GdRu3B2 (P6/mmm): theory against experiment

Volume. Measurements give 13.17 Å³/atom (diffraction). Calculations give 13.32 Å³/atom with PBE and 13.16 Å³/atom with r2SCAN.

Lattice constant c. Measurements give 3.018 Å (hexagonal CeCo3B2 type). Calculations give 2.991 Å with PBEsol.

Lattice constant a. In the lab it is 5.493 Å (diffraction) and 5.508 Å (hexagonal CeCo3B2 type). Calculations give 5.469 Å with PBEsol.